ScInAl2O6 in R3, neutral Sc vacancy, 40-atom cell, from the pure elements by MACE-MPA-0 (machine-learned potential) -> defect formation energy 12.05 eV
ordered InSb0.75As0.25 in P-43m by CHGNet 0.3.0 (machine-learned potential) -> highest zone-centre vibration of the computed cell 130.0 cm⁻¹, energy of mixing from InAs and InSb in the F-43m structure 1.587 meV/atom
FeMn, thin film exposing the (101) face, about 8 Å thick ({111} on the underlying cubic axes) by PW91 (remark: doubtful) -> density of states within about 0.2 eV of the Fermi level 1.380 states/eV per atom
europium hexaboride (EuB6) in Pm-3m, (110)-oriented surface, 8.8 Å film by DFT-PBEsol -> surface energy 3.15 J/m²
ordered Ta0.5Nb0.5As2 in Cm by DFT-PBEsol -> bulk modulus 143 GPa
Au3Ag2, (001) film, about 7 Å thick ({110} on the underlying cubic axes), with Cu for the outermost Ag by DFT-PBEsol -> density of states within about 0.2 eV of the Fermi level 0.308 states/eV per atom
Be4TeO7 in F-43m, B_Be center, 1 in 16 by DFT-PBE -> calculated widest gap near the Fermi level 1.964 eV, calculated gap between filled and empty levels 0.000 eV
TaNbO5 in P21/m, (010) surface, 7.7 Å film by DFT-PBEsol -> surface energy 0.69 J/m²
HfSr2GeO6 in Fm-3m by HSE06@PBE -> calculated band gap 6.49 eV
Na2Ag3Cl5 in C2/m, (010) surface, 5.9 Å film by DFT-r2SCAN -> calculated smallest direct gap 2.620 eV
orthorhombic nickel germanide (010), 8.7 Å film by MACE-MPA-0 (machine-learned potential) -> surface energy 1.33 J/m²
rock-salt tin monophosphide in Fm-3m by DFT-PBEsol -> volume 20.9 Å³ per atom
WSTe in P-3m1, nanosheet, 1 layer by DFT-PBE (remark: doubtful) -> electron affinity 4.40 eV
r-boron nitride, nanosheet, 1 layer by non-SCC DFTB+LJ (tight binding) -> calculated band gap 3.94 eV [experimental value: BN (R3m): optical gap = 6.15 eV (film, 1 layer, 4 K, deep-UV reflectance contrast)]
ordered HfS0.5Se1.5 in P-3m1, As_S center, 1 in 6 by PBE+D3(BJ) -> substitution energy 2.59 eV
wurtzite aluminium phosphide, neutral Al_P center, 36-atom cell, Al-rich by rev-vdW-DF2 (remark: doubtful: it includes the strain energy of another functional's geometry) -> defect formation energy 2.94 eV
rock-salt InN in Fm-3m, neutral N vacancy, 32-atom cell, In-rich by DFT-PBE (remark: doubtful: it includes the strain energy of another functional's geometry) -> defect formation energy 1.77 eV
Al2Ga2InSb2As3 in Cm by SevenNet-l3i5 (machine-learned potential) -> volume 27.3 Å³ per atom
Cd3In in R-3m, (10-10) surface, 5.8 Å film by DFT-PBE -> work function 3.94 eV
W3GeSi5 in Fmm2, neutral O_i center, 27-atom cell, from the pure elements by DFT-PBEsol -> defect formation energy 1.56 eV
alpha-LiH2N in I-4 by DFT-HSE06 -> calculated widest gap near the Fermi level 4.910 eV, calculated gap between filled and empty levels 4.910 eV
niobium digermanide (NbGe2) in P6222, (0001)-oriented surface, 4.5 Å film by DFT-r2SCAN (remark: doubtful: it includes the strain energy of another functional's geometry) -> surface energy 1.73 J/m²
GaTeCl in Pnnm by DFT (LDA) -> calculated smallest direct gap 2.114 eV
BiCdS2Br (010) in C2/m, 8.0 Å film by DFT-PBEsol -> surface energy 0.34 J/m²
Al2CoRh in P4/mmm, Mn_Rh center, 1 in 8 by DFT-PBE -> substitution energy 1.48 eV
MgSn3O4 in Amm2, sheet, 2 layers by HSE06@PBE (remark: doubtful) -> ionization potential 5.44 eV
MoW2S4Se2 in Cm by r2SCAN+D3(BJ) -> volume 18.8 Å³ per atom
AlGaNP (11-20) in P3m1, 5.2 Å film by DFT (LDA) -> ionization potential 5.56 eV
rock-salt barium telluride (110) in Fm-3m, 7.5 Å film by DFT-PBE -> ionization potential 3.60 eV [experimental value: BaTe (cubic, Fm-3m): ionisation energy = 4.8 eV (298 K, photoelectric threshold)]
Ti5HfN6 in C2/m, neutral V_Ti center (site 2 of 3), 24-atom cell, from the pure elements by PET-OMat-S (machine-learned potential) -> defect formation energy 3.44 eV
NbTaAsP (010) in Imm2, 3.4 Å film by DFT (LDA) -> density of states within about 0.2 eV of the Fermi level 0.652 states/eV per atom
monoclinic hafnium dioxide in P21/c, neutral V_Hf center, 24-atom cell, Hf-rich by PET-OMAD-S (machine-learned potential) -> defect formation energy 17.30 eV